Experiment gives GaRh (Pm-3m) a volume of 13.55 Å³/atom (diffraction). PET-OMAD-S+D3(BJ) (machine-learned potential) predicts that GaRh in P2$_{1}$3 has a V/N of 13 Å3/atom.
DFT-HSE06 gives a neutral Pd-on-Ga antisite in MnPd2Ga in P4/mmm (32-atom cell, from the pure elements) (remark: doubtful: it includes the strain energy of another functional's geometry) an energy of formation of -0.2 eV.
MACE-MPA-0 (machine-learned potential) gives MgCdZn2Se2S2 in Cm a v$_{t}$ (polycrystal) of 2.198 km s⁻¹ and a Debye temperature Θ$_{D}$ from the average sound velocity of 253.5 K.
DFT (LDA) gives P substituting for O in Sr2AlNbO6 in Fm-3m (1 in 24) a total spin moment m$_{s}$ of the cell of 1.001 μB and a maximum local spin moment of 0.271 μB.
DFT-PBEsol gives Al$_{4}$CoGe$_{2}$Sc$_{2}$ in I4/mmm a near-Fermi-level density of states (DOS, window half-width ≈ 0.2 eV) of 0.269 states/eV per atom, a shear modulus (VRH average) of 64.61 GPa, an E$_{VRH}$ of 160.6 GPa, an elastic constant C$_{11}$ of 206.9 GPa, an elastic constant C$_{12}$ of 51.71 GPa and an elastic constant C$_{13}$ of 49.79 GPa.
DFT-r2SCAN predicts that Sr substituting for K in K2MnF6 in Fm-3m (1 in 8) has a unit-cell edge length a of 8.065 Å, a doped-site bond distance d$_{avg}$, averaged over the 12 nearest neighbours of 2.718 Å and a change in average atomic volume of -1.924 %.
SevenNet-l3i5 (machine-learned potential) gives a (010)-oriented surface of GaIn$_{3}$PSb$_{3}$ in Cm (8.8 Å thick) an E$_{surf}$ of 0.4 J/m2.
DFT-PBEsol predicts that the neutral Cd vacancy (V$_\text{Cd}$) (site 2 of 4) in Cd$_{2}$SSe$_{2}$Zn in Pm (48-atom supercell, elemental reference states) has an energy of formation of 2.9 eV.
DFT-r2SCAN gives Ag$_{3}$PdPt$_{4}$ in Amm2 a calculated density of 15.87 g/cm3, an average distance from each atom to its closest neighbor of 2.747 Å, a unit-cell edge length a of 2.780 Å, a b lattice parameter of 16.12 Å, a lattice parameter c of 5.651 Å and a mean bond length at the Pt site for 12-fold coordination of 2.811 Å.
DFT-r2SCAN predicts that a neutral In vacancy (site 2 of 4) in CaY2In9 in P4/mmm (24-atom cell) (remark: doubtful) has a near-Fermi-level density of states (DOS, window half-width ≈ 0.4 eV) of 0.454 states/eV per atom.
SOGGA predicts that neutral antisite Sn on the Au sublattice (Sn$_\text{Au}$) (9-fold site) in AlAu$_{2}$BaSn in P4/nmm (periodic cell with 30 atoms) (remark: doubtful: a label or description may not fit the structure that was computed) has a near-Fermi-level density of states (DOS, window half-width ≈ 0.4 eV) of 0.503 states/eV per atom.
DFT-PBEsol predicts that the (001) surface of GaAl4N5 in Immm (14.4 Å film) has a VBM depth below vacuum of 4.6 eV.
LDA+U predicts that CaCu$_{2}$F$_{8}$Sr in I$\bar{4}$ (remark: doubtful) has a calculated largest energy gap near the Fermi level of 2.828 eV.
HISS predicts that the neutral O vacancy (V$_\text{O}$) in ClHMnO in Cmc2$_{1}$ (periodic cell with 32 atoms) has a calculated largest energy gap near the Fermi level of 5.421 eV, a calculated energy gap between occupied and unoccupied states of 5.421 eV, a total spin moment m$_{s}$ of the cell of 0.000 μB and a maximum local spin moment of 4.466 μB.
DFT-PBEsol predicts that neutral interstitial Ba (Ba$_\text{i}$) in Ba$_{3}$N$_{2}$NiO in P4/mmm (28-atom supercell, elemental reference states) has an energy of formation of 2.8 eV.
DFT-HSE06 gives the neutral W vacancy (V$_\text{W}$) (site 1 of 4) in MoTa$_{2}$W$_{9}$ in I4/mmm (24-atom supercell, elemental reference states) (remark: doubtful: it includes the strain energy of another functional's geometry) an energy of formation of 4.3 eV.